Al₂Ga₅InP₆Sb₂ (space group Pm, No. 6); MACE-MPA-0+D3(BJ) (machine-learned potential); polycrystalline longitudinal sound velocity: 5.016 km/s; transverse acoustic velocity vT in polycrystalline form: 2.545 km/s; ΘD (elastic): 300.4 K
Ga₂Al₃AsSb₄ (space group Cm, No. 8); PET-OMAD-S (machine-learned potential); polycrystalline longitudinal sound velocity: 4.396 km/s; transverse acoustic velocity vT in polycrystalline form: 2.486 km/s; ΘD (elastic): 272.4 K
CoAg3 (space group Pm-3m); PBEsol; polycrystalline longitudinal sound velocity: 4.134 km/s; transverse acoustic velocity vT in polycrystalline form: 1.860 km/s; ΘD (elastic): 251.9 K
SiGe₅N₈ (space group I-4, No. 82); r2SCAN; polycrystalline longitudinal sound velocity: 8.335 km/s; transverse acoustic velocity vT in polycrystalline form: 4.681 km/s; ΘD (elastic): 698.1 K
HfGeSn2O8 (space group Immm); PBE; polycrystalline longitudinal sound velocity: 6.531 km/s; transverse acoustic velocity vT in polycrystalline form: 3.567 km/s; ΘD (elastic): 517.7 K
rock-salt stannous telluride; SevenNet-l3i5 (machine-learned potential); polycrystalline longitudinal sound velocity: 3.324 km/s; transverse acoustic velocity vT in polycrystalline form: 1.890 km/s; ΘD (elastic): 195.1 K; vs expt.: longitudinal speed of sound 3.23 km/s (298 K), transverse speed of sound 1750 m/s (ultrasonic pulse echo), Debye temperature 132 K (cubic)
Si₃As₄ (space group P-43m, No. 215); PET-OMAD-S (machine-learned potential); polycrystalline longitudinal sound velocity: 5.195 km/s; transverse acoustic velocity vT in polycrystalline form: 3.091 km/s; ΘD (elastic): 368.6 K
Hg₃CdSe₄ (space group P-43m, No. 215); Stillinger-Weber (force field); polycrystalline longitudinal sound velocity: 3.256 km/s; transverse acoustic velocity vT in polycrystalline form: 1.683 km/s; ΘD (elastic): 184.6 K
A15 AuTa₃; SevenNet-0 (machine-learned potential); polycrystalline longitudinal sound velocity: 3.884 km/s; transverse acoustic velocity vT in polycrystalline form: 1.549 km/s; ΘD (elastic): 199.0 K
Ge4SnSiN8 (space group I-4); PET-MAD-S 1.6 (machine-learned potential); polycrystalline longitudinal sound velocity: 7.732 km/s; transverse acoustic velocity vT in polycrystalline form: 4.212 km/s; ΘD (elastic): 618.4 K
Li₃Sr (space group Fm-3m, No. 225); PBEsol; polycrystalline longitudinal sound velocity: 3.152 km/s; transverse acoustic velocity vT in polycrystalline form: 0.982 km/s; ΘD (elastic): 107.7 K
Ga₃In₃Sb₅As (space group Cm, No. 8); PBEsol; polycrystalline longitudinal sound velocity: 3.817 km/s; transverse acoustic velocity vT in polycrystalline form: 2.112 km/s; ΘD (elastic): 224.3 K
ferrite (elemental iron); PBE; polycrystalline longitudinal sound velocity: 6.051 km/s; transverse acoustic velocity vT in polycrystalline form: 3.180 km/s; ΘD (elastic): 471.1 K; vs expt.: longitudinal speed of sound 5.95 km/s (298 K, electrolytic iron), transverse speed of sound 3240 m/s, or 3.24 km/s (298 K, Armco iron), Debye temperature 464 K (α, calorimetric, low-temperature limit)
Ca₄Te₃Se (space group Pm-3m, No. 221); LDA; polycrystalline longitudinal sound velocity: 4.443 km/s; transverse acoustic velocity vT in polycrystalline form: 2.631 km/s; ΘD (elastic): 282.7 K
Sn₃SiGe₃C (space group R3m, No. 160); PBE; polycrystalline longitudinal sound velocity: 4.352 km/s; transverse acoustic velocity vT in polycrystalline form: 2.385 km/s; ΘD (elastic): 274.8 K
SnSi₂C₃ (space group Imm2, No. 44); PBE; polycrystalline longitudinal sound velocity: 8.769 km/s; transverse acoustic velocity vT in polycrystalline form: 5.445 km/s; ΘD (elastic): 776.6 K
rock-salt sodium hydride; PW91; polycrystalline longitudinal sound velocity: 5.880 km/s; transverse acoustic velocity vT in polycrystalline form: 3.695 km/s; ΘD (elastic): 501.9 K
Al₂Ga₂SbAs₃ (space group Pm, No. 6); PBE; polycrystalline longitudinal sound velocity: 4.926 km/s; transverse acoustic velocity vT in polycrystalline form: 2.871 km/s; ΘD (elastic): 323.8 K
Al2Ga2PAs2Sb (space group P2); PBEsol; polycrystalline longitudinal sound velocity: 5.241 km/s; transverse acoustic velocity vT in polycrystalline form: 2.986 km/s; ΘD (elastic): 344.7 K; alloy formation enthalpy from the P-42m parent compounds Ga₄PAs₂Sb and Al₄PAs₂Sb: 3.297 meV/atom
cubic aluminium antimonide; PBE+D4; polycrystalline longitudinal sound velocity: 4.709 km/s; transverse acoustic velocity vT in polycrystalline form: 2.628 km/s; ΘD (elastic): 283.1 K; vs expt.: longitudinal speed of sound 4.91 km/s, transverse speed of sound 2.84 km/s, Debye temperature 292 K (zincblende, 300 K)
half-Heusler NiMnAs; SevenNet-0 (machine-learned potential); polycrystalline longitudinal sound velocity: 4.177 km/s; transverse acoustic velocity vT in polycrystalline form: 1.965 km/s; ΘD (elastic): 270.2 K
B1 scandium(III) nitride; PET-OMAD-S+D3(BJ) (machine-learned potential); polycrystalline longitudinal sound velocity: 9.852 km/s; transverse acoustic velocity vT in polycrystalline form: 6.232 km/s; ΘD (elastic): 922.4 K; vs expt.: Debye temperature 721 K
zinc-blende gallium mononitride (space group F-43m, No. 216); PBE; polycrystalline longitudinal sound velocity: 7.211 km/s; transverse acoustic velocity vT in polycrystalline form: 4.170 km/s; ΘD (elastic): 605.9 K; vs expt.: GaN (P63mc): longitudinal speed of sound 7.8 km/s (from the single-crystal elastic constants), transverse speed of sound 4.444 km/s (single crystal, average of measured single-crystal elastic constants); GaN (wurtzite, P63mc): Debye temperature 600 K
Li₄Ti₃Zr (space group I4mm, No. 107); PW91; polycrystalline longitudinal sound velocity: 4.511 km/s; transverse acoustic velocity vT in polycrystalline form: 2.470 km/s; ΘD (elastic): 306.7 K
platinum (space group Fm-3m, No. 225); PET-MAD-S 1.6 (machine-learned potential); polycrystalline longitudinal sound velocity: 3.473 km/s; transverse acoustic velocity vT in polycrystalline form: 1.175 km/s; ΘD (elastic): 159.8 K; vs expt.: longitudinal speed of sound 3.96 km/s (298 K), transverse speed of sound 1730 m/s (293 K), Debye temperature 225 K
purple plague (gold dialuminide); SevenNet-l3i5 (machine-learned potential); polycrystalline longitudinal sound velocity: 4.179 km/s; transverse acoustic velocity vT in polycrystalline form: 1.674 km/s; ΘD (elastic): 213.2 K; vs expt.: Debye temperature 192 K (from 197Au recoil-free fraction, Mössbauer recoil-free fraction)
LuLa₂Cs₃S₆ (space group C2/m, No. 12); PBEsol; polycrystalline longitudinal sound velocity: 3.897 km/s; transverse acoustic velocity vT in polycrystalline form: 2.199 km/s; ΘD (elastic): 234.7 K
Si₆Sn₅Ge (space group P31m, No. 157); GFN1-xTB (tight binding); polycrystalline longitudinal sound velocity: 4.878 km/s; transverse acoustic velocity vT in polycrystalline form: 2.361 km/s; ΘD (elastic): 265.6 K
GeSnSi₂O₈ (space group Immm, No. 71); PBE; polycrystalline longitudinal sound velocity: 8.613 km/s; transverse acoustic velocity vT in polycrystalline form: 4.949 km/s; ΘD (elastic): 771.0 K
Si3Ge3N8 (space group C2); PBEsol; polycrystalline longitudinal sound velocity: 9.094 km/s; transverse acoustic velocity vT in polycrystalline form: 5.073 km/s; ΘD (elastic): 769.7 K
AlGaSbAs (space group Pm, No. 6); PET-OMAD-S (machine-learned potential); polycrystalline longitudinal sound velocity: 4.578 km/s; transverse acoustic velocity vT in polycrystalline form: 2.623 km/s; ΘD (elastic): 293.8 K
Sn₄Si₇Ge (space group Cm, No. 8); PET-MAD-S 1.6 (machine-learned potential); polycrystalline longitudinal sound velocity: 5.223 km/s; transverse acoustic velocity vT in polycrystalline form: 2.955 km/s; ΘD (elastic): 334.9 K